{"compound": "chalcopyrite silver gallium disulfide", "experiment": "volume 21.15 Å³/atom (diffraction)", "method": "r2SCAN", "volume [A^3/atom]": 21.5}
{"compound": "Ti2NbCo2Al3", "space_group": "Pmm2", "system": "-3.6% uniaxial strain along [100]", "method": "PET-OMat-S (machine-learned potential)", "volume [A^3/atom]": 14.5}
{"compound": "In2GaS3", "space_group": "Immm", "system": "+1.5% biaxial strain in the (001) plane", "method": "PBE", "volume [A^3/atom]": 22.3}
{"compound": "tetragonal lanthanum platinum oxide La2PtO4", "space_group": "I4/mmm", "method": "MACE-MPA-0 (machine-learned potential)", "volume [A^3/atom]": 15.5}
{"compound": "cubic ordered BaHf0.5Zr0.5O3", "space_group": "Fm-3m", "system": "uniaxial strain ε = -1.5% along [110]", "method": "PBE", "volume [A^3/atom]": 14.9}
{"compound": "Zr3Si3N8", "space_group": "R-3m", "system": "+1% uniaxial strain along [11-20]", "method": "PET-OMAD-S (machine-learned potential)", "volume [A^3/atom]": 10.9}
{"compound": "monoclinic ordered Sc0.8Al0.1In0.1N", "space_group": "P2/m", "system": "+3% (001) biaxial strain", "method": "LDA", "volume [A^3/atom]": 11.3}
{"compound": "rhombohedral ordered In0.5Al0.5ScS3", "space_group": "R3", "method": "MACE-MPA-0 (machine-learned potential)", "volume [A^3/atom]": 20.6}